{"compound": "BiSbTe₃", "space_group": "C2/m", "method": "PET-OMAD-S+D3(BJ) (machine-learned potential)", "cell volume per atom [Å3/atom]": 30.6}
{"compound": "ordered In₀.₂₅Ga₀.₂₅Al₀.₅As₀.₅Sb₀.₅", "space_group": "Pm", "method": "PBE", "cell volume per atom [Å3/atom]": 28.4}
{"compound": "Cd8SeS3Te4", "space_group": "P3m1", "method": "Stillinger-Weber (force field)", "cell volume per atom [Å3/atom]": 29.5}
{"compound": "HP3-SiS₂", "method": "PBE", "cell volume per atom [Å3/atom]": 23.2, "expt.": "volume 21.34 Å³/atom (diffraction)"}
{"compound": "ordered InAl₀.₅Ga₀.₅S₃", "space_group": "P1", "method": "PBEsol", "cell volume per atom [Å3/atom]": 23.8}
{"compound": "Mo3WSi8", "space_group": "Immm", "method": "PBE", "cell volume per atom [Å3/atom]": 13.6}
{"compound": "TaRuO₄", "space_group": "Pmmm", "method": "PBEsol", "cell volume per atom [Å3/atom]": 11.1}
{"compound": "InGa3N4", "space_group": "P-43m", "method": "r2SCAN", "cell volume per atom [Å3/atom]": 12.3}
{"compound": "Pt4SiGe3", "space_group": "Pm", "method": "PET-OMat-S (machine-learned potential)", "cell volume per atom [Å3/atom]": 16.4}
{"compound": "Mg₃AsP", "space_group": "Cmme", "method": "PBEsol", "cell volume per atom [Å3/atom]": 22.4}
{"compound": "HfTa₂C₃", "space_group": "P3̄m1", "method": "PBEsol", "cell volume per atom [Å3/atom]": 11.3}
{"compound": "In₂Ga₃AlSb₃As₃", "space_group": "Cm", "method": "MACE-MPA-0+D3(BJ) (machine-learned potential)", "cell volume per atom [Å3/atom]": 27.4}
{"compound": "ordered Sb₂Se₁.₂₅S₀.₂₅Te₁.₅", "space_group": "P1", "method": "PET-OMAD-S+D3(BJ) (machine-learned potential)", "cell volume per atom [Å3/atom]": 27.0}
{"compound": "orthorhombic perovskite SrSnO₃", "space_group": "Pnma", "method": "SevenNet-l3i5 (machine-learned potential)", "cell volume per atom [Å3/atom]": 13.8, "expt.": "volume 13.13 Å³/atom (diffraction)"}
{"compound": "SbVC₂", "space_group": "R3m", "method": "PBE+D3(BJ)", "cell volume per atom [Å3/atom]": 16.0}
{"compound": "3R-WS₂", "space_group": "R3m", "method": "rev-vdW-DF2", "cell volume per atom [Å3/atom]": 18.1, "expt.": "volume 17.74 Å³/atom (diffraction)"}